Calculated properties

crystal  space group  theory  result  expt.
InNi3  P6_3/mmc, no. 194  r2SCAN meta-GGA  formation enthalpy -0.06 eV/atom  formation enthalpy -47.1 kJ/mol (at 298 K)
L12 MnNi3  Pm-3m  r2SCAN meta-GGA  magnetization M 1.39 μB per atom  saturation moment per atom 1.02 μB (atomically ordered)